First-principles data

According to DFT-PBEsol, Li2CN2 (I4/mmm) (+0.5% biaxial strain in the (001) plane) has a cell parameter a of 3.676 Å, a lattice parameter c of 8.666 Å, a density of 1.529 g/cm³, a mean nearest-neighbour distance of 1.565 Å, a shortest N–X distance (X in the first shell) of 1.235 Å and a longest N–X distance (X = first-shell neighbor) of 1.235 Å. Experiment gives unstrained Li2CN2 (I4/mmm) a = 3.687, c = 8.668 Å (diffraction). Experiment gives unstrained Li2CN2 (tetragonal, I4/mmm) a density of 1.51 g/cm³.
According to DFT (r2SCAN), tetragonal AuNi<sub>2</sub>VS<sub>4</sub> (P-42m) (fixed AgNi<sub>2</sub>VS<sub>4</sub> cell) has a mean nearest-neighbour distance of 2.256 Å and an average distance from the Au site to its 4 nearest neighbors of 2.527 Å.
According to DFT-PBEsol, tetragonal ZrTaNi<sub>2</sub>Ge<sub>4</sub> (P4mm) has a DOS within ~0.2 eV of E<sub>F</sub> of 0.753 states/eV per atom.
At the hybrid DFT (HSE06) level, orthorhombic CuMoO<sub>4</sub> (Cmcm) (+1.6% [100] uniaxial strain) shows a maximum site-projected spin moment of 0.771 μB, an energy difference ΔE with respect to the unstrained lattice of 1.869 meV per atom and a uniaxial stress σ (positive in tension) of 2.937 GPa.
At the DFT (LDA) level, hexagonal MnFeGe (P6<sub>3</sub>/mmc) shows a total magnetic moment per atom of 0.89 μ_B/atom.
At the hybrid DFT (HSE06) level, monoclinic Pd<sub>3</sub>AuIn<sub>5</sub>Sn<sub>3</sub> (Cm) shows a DOS within ~0.4 eV of E<sub>F</sub> of 0.301 states/eV per atom.
At the DFT-PBEsol level, CuInSn (P4/nmm) shows a DOS within ~0.4 eV of E<sub>F</sub> of 0.348 states/eV per atom and an energy relative to the P42/mmc ordering of 4.531 meV per atom.
According to DFT (r2SCAN), monoclinic BaSbO<sub>3</sub> (C2/m) (remark: doubtful) has a hole effective mass (harmonic mean over directions) of 0.604 m₀.
At the DFT (r2SCAN) level, rhombohedral Sc<sub>3</sub>InAlN<sub>5</sub> (R3m) ((10-10) in-plane biaxial strain of -1.5%) (remark: doubtful) shows a CBM effective mass of 0.48 m₀.
According to DFT-PBEsol, rhombohedral AgYIn<sub>2</sub>I<sub>6</sub> (R3) has a formation energy from the elements of -0.93 eV atom⁻¹.
According to G0W0+BSE, ZrAs2O6F2 (P-3m1) (+1.2% uniaxial strain along [0001]) has a binding energy E<sub>b</sub> of the lowest-energy direct exciton of 1.337 eV, a spectral position of the lowest-energy bright exciton of 6.573 eV and a refractive index at 589 nm including excitonic effects of 1.690.
According to hybrid DFT (HSE06), rhombohedral Y<sub>2</sub>AsTe (R-3m) has a lowest q = 0 optical phonon frequency ν<sub>opt</sub> (minus sign if imaginary) of 121.0 cm⁻¹.
At the DFT (r2SCAN) level, orthorhombic ZnSnAsP (I2<sub>1</sub>2<sub>1</sub>2<sub>1</sub>) (uniaxially strained by +3.6% along [100], zero transverse strain) shows a hole effective mass (harmonic mean over directions) of 0.102 m₀, an energy difference ΔE with respect to the unstrained lattice of 9.322 meV per atom and a uniaxial stress σ (positive in tension) of 3.492 GPa.
According to hybrid DFT (HSE06), monoclinic OsS<sub>2</sub>Br<sub>12</sub> (C2/m) (pressurized to 1 GPa) has a maximum site-projected spin moment of 1.379 μB.
According to HSE03, VSnS3Se (Ima2) (+2% biaxial strain in the (001) plane) (remark: doubtful: the cells may be in different spin or electronic states, so their differences needn't come from the stated change) has a maximum site-projected spin moment of 1.419 μB.
At the HSE06+D3(BJ) level, TaMo3Se6Te2 (P3m1) shows a total magnetic moment per atom of 0.06 μ_B/atom.
At the r²SCAN+rVV10+SOC level, monoclinic C<sub>5</sub>RuSe<sub>5</sub> (C2/c) (pressurized to 8 GPa) shows a cell volume per atom of 18.2 A^3/atom.
At the DFT (r2SCAN) level, hexagonal Zr<sub>6</sub>PtSe<sub>2</sub> (P-62m) shows a density of 8.229 g/cm³, a mean nearest-neighbour distance of 2.796 Å, a cell parameter a of 7.524 Å, a lattice parameter c of 3.705 Å and an average distance from the Pt site to its 6 nearest neighbors of 2.678 Å.
According to DFT (r2SCAN), orthorhombic TaBi<sub>2</sub> (Pnma) has a DOS within ~0.4 eV of E<sub>F</sub> of 0.671 states/eV per atom.
At the HSE06+D3 level, orthorhombic In<sub>2</sub>Te<sub>3</sub> (Cmc2<sub>1</sub>) shows a cell volume per atom of 34.2 A^3/atom. Experiment gives In2Te3 (F-43m) a volume of 35.18 Å³/atom (diffraction).
According to SCAN+rVV10, PN2F5 (P1) has a formation energy from the elements of -2.09 eV atom⁻¹.
According to DFT-PBEsol, trigonal Zr<sub>3</sub>TiC<sub>2</sub>Ga<sub>2</sub> (P3m1) has a lowest q = 0 optical phonon frequency ν<sub>opt</sub> (minus sign if imaginary) of 71.53 cm⁻¹.
According to hybrid DFT (HSE06), orthorhombic BaNiGa<sub>2</sub> (Cmcm) has a cell volume per atom of 22.1 A^3/atom.
At the DFT (LDA) level, trigonal NaCrS<sub>2</sub> (P-3m1) shows a maximum site-projected spin moment of 2.662 μB, a magnetocrystalline anisotropy energy (positive for an easy axis) of -0.002 meV per atom, a magnetocrystalline anisotropy energy per unit volume (positive values favor an easy axis) of -0.020 MJ/m³ and an orbital moment of the most magnetic element of -0.026 μB. Experiment gives NaCrS2 (O3-type layered, rhombohedral, R-3m) an ordered moment of 3 μB (for Cr, quoted experimental value).
At the r²SCAN+D3(BJ) level, monoclinic Mg<sub>2</sub>CdI<sub>6</sub> (C2/m) shows a CBM effective mass of 0.77 m₀.
At the PET-OMAD-S (machine-learned potential) level, rhombohedral Ga<sub>5</sub>Al<sub>3</sub>N<sub>4</sub>As<sub>4</sub> (R3m) shows a formation energy from the elements of -0.26 eV atom⁻¹.
According to DFT (LDA), a sheet of FeCl2 (on the lattice of CuCl2) has a work function of 5.77 eV.
At the RPA@PBEsol level, hexagonal TiN (P6<sub>3</sub>/mmc) (remark: doubtful: it includes the strain energy of another functional's geometry) shows a formation energy from the elements of -1.51 eV atom⁻¹. As measured, TiN (cubic, Fm-3m) has a formation enthalpy of -338 kJ/mol (298 K).
According to DFT-PBEsol, Au3GaTe4 (I-42m) has a stiffness matrix element C33 of 73.03 GPa, a stiffness matrix element C44 of 17.76 GPa and a Poisson's ratio (Voigt–Reuss–Hill average) of 0.411.
According to DFT-PBEsol, tetragonal Co<sub>4</sub>Pt<sub>5</sub>In (P4/mmm) has a density of 16.00 g/cm³, a mean nearest-neighbour distance of 2.632 Å, a cell parameter a of 2.732 Å, a lattice parameter c of 18.44 Å and an average distance from the In site to its 12 nearest neighbors of 2.824 Å.
At the r²SCAN0 level, tetragonal Rb<sub>2</sub>ZrClBr<sub>5</sub> (I4mm) shows a strong-absorption onset (α = 10 μm⁻¹) of 5.251 eV, a reflectivity at 589 nm of 8.213 %, a refractive index at a wavelength of 589 nm of 1.803, an extinction coefficient κ (λ = 589 nm) of 0.000, a refractive index at a wavelength of 193 nm of 1.551 and an extinction coefficient κ (λ = 193 nm) of 0.717.
According to DFT (r2SCAN), L12 PdCu<sub>3</sub> (-2% [001] uniaxial strain) has a DOS within ~0.2 eV of E<sub>F</sub> of 0.356 states/eV per atom, a mean Fermi velocity ⟨v<sub>F</sub>⟩ of 7.371 10⁵ m/s, an energy difference ΔE with respect to the unstrained lattice of 1.460 meV per atom and a uniaxial stress σ (positive in tension) of -1.608 GPa.